DFT results

Crystal, Symmetry, System, Functional, Remark, Result, experiment
Fe2GaAs(100), #4, slab thickness = 9.1 Å, DFT (PBE), doubtful: it includes the strain energy of another functional's geometry, E_surf 1.59 J/m², -
WGeSi, -, "(100) film, about 8 Å thick, with Pd for the outermost Ge", DFT (PBEsol), -, electronic DOS in a window of about ±0.2 eV centered on the Fermi energy 0.723 states/eV per atom, -
Cd6SeS2Te3, #157, -, DFT (PBE), -, formation enthalpy -0.59 eV per atom, -
Si2CGe(11-20), #156, slab thickness = 3.5 Å, DFT (PBE), -, E_surf 0.31 J/m², -
PdAu7, #225, -, EAM (force field), -, cell volume per atom 16.7 Å³/atom, -
WVS4, #187, -, DFT (PBE), -, electronic DOS in a window of about ±0.4 eV centered on the Fermi energy 0.301 states/eV per atom; spin polarisation in the vicinity of the Fermi level -18.87 %; largest on-site spin moment 0.638 Bohr magnetons, -
4H-gold(0001), #194, slab thickness = 16.8 Å, SCAN, doubtful: it includes the strain energy of another functional's geometry, E_surf 0.85 J/m², Au (Fm-3m): mean surface energy = 1.35 J/m²
Ga2Al3As2Sb3, Cm, -, DFT (PBE), -, frequency of the lowest Γ-point optical mode (negative values denote imaginary frequencies) 51.30 1/cm, -
AgGaSeTe, P3m1, "(11-20) surface, 3.8 Å film", DFT (PBEsol), "doubtful: the cells may differ in a second way, such as a distortion that only some of them made, so their differences needn't come from the stated change", E_surf -0.06 J/m², -
SrLaGaO4 (strontium lanthanum gallate), #44, "neutral Ga on the Sr site, biaxially strained by -1.5% in the (100) plane, cell of 35 atoms", DFT (PBEsol), -, average nearest-neighbor outward relaxation at the defect site 0.002 Å; maximum host-atom displacement Δr_max 0.338 Å, -
Hf2ZrSe6, #164, -, rSCAN, -, calculated largest eigenvalue gap in the neighborhood of the Fermi level 0.426 eV; calculated E_gap (HOMO-LUMO) 0.426 eV, -
Sr4H7F, #215, -, PBE+D3(BJ), -, direction-averaged hole mass mh (harmonic mean) 0.428 mₑ; highest Γ-point phonon frequency of the simulation cell 999.5 1/cm; mixing energy relative to SrF2 and SrH2 in the Fm-3m structure -0.336 meV per atom, -
Pb4HfZrSn2O12, #38, -, DFT (PBE), -, direction-averaged hole mass mh (harmonic mean) 0.693 mₑ, -
zinc-blende cadmium oxide, -, -, r2SCAN meta-GGA, -, cell volume per atom 16.3 Å³/atom, CdO (Fm-3m): volume = 12.95 Å³/atom (diffraction)
Ga2PAs, #8, "-0.75% in-plane biaxial strain, (11-20)-oriented (pseudocubic {110})", r²SCANh, -, calculated largest eigenvalue gap in the neighborhood of the Fermi level 2.057 eV; calculated E_gap (HOMO-LUMO) 2.057 eV, "unstrained GaP0.5As0.5 (alloy, F-43m): band gap = 2.05 eV"
CuCrS2 (copper chromium disulfide), #160, "neutral Cu on the Cr site, 28 atoms per supercell, pure elements as reference", revPBE, doubtful: it includes the strain energy of another functional's geometry, defect formation enthalpy ΔHf 1.97 eV, -